We ran PBE+U on Ho2MnNiO6 double perovskite and found that its V/N is 11.1 Å³ per atom.
We ran DFT (PBE) on Ga4Al2P3As3 in Cm (+3% uniaxial strain along [010]) and found that its calculated minimum direct energy gap is 0.765 eV.
When rhombohedral Li2GeTeO6 in R3, no. 146 (-1% biaxial strain in the (0001) plane) is calculated with DFT (PBE), the calculated bandgap is 1.83 eV. Experiment gives unstrained Li2GeTeO6 (R3) a band gap of 4.65 eV (powder, diffuse reflectance).
We ran SevenNet-l3i5 (machine-learned potential) on monoclinic CoNiO2 in P2/m, no. 10 (-1.2% biaxial strain in the (001) plane) (remark: doubtful: it relaxed to a cell whose proportions differ from the given one's by over 8%) and found that its V/N is 9.5 Å³ per atom.
We ran DFT (PBE) on CsRbZrCl6 in F-43m (-0.8% uniaxial strain along [110]) (remark: doubtful) and found that its harmonic mean of the directional hole effective masses is 2.148 mₑ.
When orthorhombic TaNbTi2Al12 in Pmmm, no. 47 is calculated with r2SCAN meta-GGA, the electronic density of states near the Fermi level (within about 0.4 eV) is 0.285 states/eV per atom.
We ran PW91 on rutile magnesium difluoride (at 5 GPa) and found that its calculated bandgap is 7.54 eV. Experiment gives MgF2 (P42/mnm) at ambient pressure a band gap of 12.2 eV.
We ran PET-OMat-S (machine-learned potential) on monoclinic InGa2AlAs4 in Cm, no. 8 (-0.75% uniaxial strain along [001]) and found that its V/N is 25.0 Å³ per atom.
We ran DFT (PBE) on cubic ZnCo3C in Pm-3m, no. 221 and found that its net spin moment is 0.21 Bohr magnetons per atom.
We ran GLLB-SC on rhombohedral HfSnO4 in R-3m, no. 166 (at 20 GPa) and found that its calculated bandgap is 5.23 eV.
When Ga3AlO6 in Cm is calculated with DFT (PBE), the V/N is 10.7 Å³ per atom.
We ran r2SCAN meta-GGA on breithauptite (nickel monoantimonide) (+1% uniaxial strain along [0001]) and found that its electronic density of states near the Fermi level (within about 0.2 eV) is 0.442 states/eV per atom, its avg. Fermi velocity vF is 6.712 10⁵ m/s, its strain energy per atom is 0.632 meV/atom and its uniaxial stress σ (positive in tension) is 1.466 GPa.
We ran DFT (PBE) on monoclinic Li6Hf2O7 in C2/c, no. 15 (+1.2% uniaxial strain along [100]) and found that its effective mass of electrons is 0.84 mₑ.
We ran DFT (PBEsol) on orthorhombic K6Cl5I in Cmmm, no. 65 and found that its V/N is 32.5 Å³ per atom.
When pyrargyrite (silver orthothioantimonite) is calculated with PW91, the harmonic mean of the directional hole effective masses is 0.559 mₑ.
When rock-salt stannous sulfide (-1% biaxial strain in the (001) plane) is calculated with DFT (PBE), the V/N is 24.5 Å³ per atom. Experiment gives unstrained SnS (Fm-3m) a volume of 24.39 Å³/atom (diffraction).
When CaMg2 in P63/mmc is calculated with PET-OMat-S (machine-learned potential), the V/N is 28.2 Å³ per atom. In experiments on CaMg2 (P63/mmc), the volume is 28.74 Å³/atom (293 K, diffraction).
When hexagonal Ca2Cd2AlAs in P-6, no. 174 (+1% biaxial strain in the (0001) plane, other dimensions held) is calculated with DFT (PBEsol), the electronic density of states near the Fermi level (within about 0.4 eV) is 0.295 states/eV per atom, the strain energy per atom is 1.320 meV/atom and the mean in-plane stress σ∥ (positive = tensile) is 1.098 GPa.
We ran DFT (PBE) on cubic Mg3Y2As4 in P-43m, no. 215 (+0.75% biaxial strain in the (001) plane) and found that its lowest zone-centre optic mode frequency (negative when imaginary) is 71.74 1/cm, its average electronic part of the relative permittivity is 8.171 and its n∞ (orientational average) is 2.858.
We ran MACE-MPA-0 (machine-learned potential) on trigonal SnSi5C6 in P3m1, no. 156 (+1.2% biaxial strain in the (0001) plane) and found that its strain energy per atom is 4.600 meV/atom and its mean in-plane stress σ∥ (positive = tensile) is 5.312 GPa.
When monoclinic RuFeS4 in P2/m, no. 10 (+1.5% biaxial strain in the (010) plane) is calculated with r2SCAN meta-GGA, the calculated bandgap is 0.90 eV.
We ran DFT (PBE) on rock-salt ytterbium(II) selenide (+3% biaxial strain in the (001) plane, other dimensions held) and found that its strain energy per atom is 18.57 meV/atom and its mean in-plane stress σ∥ (positive = tensile) is 3.566 GPa.
We ran PET-OMat-S (machine-learned potential) on PdTeSe in C2/m (+0.75% uniaxial strain along [010]) and found that its strain energy per atom is 0.288 meV/atom and its uniaxial stress σ (positive in tension) is 0.570 GPa.
We ran PET-OMat-S (machine-learned potential) on TiSiC2 in P3m1 (P3m1 order with 38% unlike pairs) and found that its shear modulus (VRH average) is 81.21 GPa, its E_Hill is 211.2 GPa, its highest Γ-point phonon frequency of the simulation cell is 788.6 1/cm and its energy relative to the P63mc ordering is -43.95 meV/atom.
When orthorhombic Zr2NTe in Pmm2, no. 25 is calculated with RPBE, the calculated bandgap is 0.00 eV.
We ran SevenNet-l3i5 (machine-learned potential) on tetragonal PbMgSSe in P4/mmm, no. 123 and found that its bulk modulus is 58 GPa.
When ZrMo2O8 in C2/c (+2% uniaxial strain along [100], other dimensions held) is calculated with SevenNet-0 (machine-learned potential), the strain energy per atom is 2.595 meV/atom and the uniaxial stress σ (positive in tension) is 2.987 GPa.
We ran GW (G0W0@PBE) on trigonal ordered Ga0.5Al0.5N in P3m1, no. 156 and found that its calculated minimum direct energy gap is 3.820 eV.
We ran WC on tetragonal Sr2HfSnO6 in I4/m, no. 87 (remark: doubtful) and found that its harmonic mean of the directional hole effective masses is 2.165 mₑ.
When monoclinic ordered Ga0.5Al0.5As in Cm, no. 8 (-1.6% biaxial strain in the (100) plane) is calculated with DFT (PBEsol), the length of lattice vector a is 14.95 Å, the lattice parameter b is 3.951 Å, the c-axis lattice parameter is 6.828 Å, the mass density is 4.563 g/cm^3, the average nearest-neighbour interatomic distance is 2.434 Å and the shortest Al–neighbor distance in the first coordination shell is 2.432 Å.
When hexagonal VTaSe4 in P-6m2, no. 187 (-1.6% biaxial strain in the (0001) plane) is calculated with PBE+rVV10L, the net spin moment is 0.14 Bohr magnetons per atom.
We ran PET-OMat-S (machine-learned potential) on rhombohedral PbSnSeTe in R3m, no. 160 and found that its lowest zone-centre optic mode frequency (negative when imaginary) is 30.02 1/cm.